First-principles data

* Ba7ZnW8O32 (I-4), no spin: B3LYP calculated band gap 5.9 eV
* HgCd3As2Br2 (Pmma): HSE06 calculated band gap 1.8 eV
* triclinic CuC3N3H4Cl (P-1): HSE06 calculated band gap 3.8 eV
* orthorhombic Sr3Ni4As4 (Immm): r²SCAN+rVV10 calculated band gap 0.0 eV
* triclinic ZrTi2O6 (P1): G0W0 with spin-orbit coupling calculated band gap 4.5 eV
* SbAs3Te6 (P21/m), no spin: r²SCAN+rVV10 calculated band gap 0.4 eV
* triclinic Y16C7NS8 (P-1): HSE06 calculated band gap 0.0 eV
* tetragonal AgHg2GaS4 (I-4): HSE06 calculated band gap 1.1 eV
* CdGaAl3Sb4Se (R3m): DD-RSH-CAM with spin-orbit coupling calculated band gap 1.2 eV
* Sr4Sn11ReO16 (P1): HSE06 calculated band gap 1.6 eV
* tetragonal PrZn11 (I41/amd): r2SCAN (remark: 4f levels left out) calculated band gap 0.0 eV
* monoclinic C2HN7O6 (P21/c): HSE06 calculated band gap 4.8 eV
* SrSiN2 (P21/c): HSE06 calculated band gap 4.1 eV [observed: band gap = 4.2 eV (powder, diffuse reflectance)]
* orthorhombic SrAg2Al5 (Immm): r2SCAN calculated band gap 0.0 eV
* 6H-perovskite Ba3ZnSb2O9: HSE06 calculated band gap 4.1 eV
* orthorhombic sodium chromate (Cmcm): r²SCAN+U calculated band gap 3.1 eV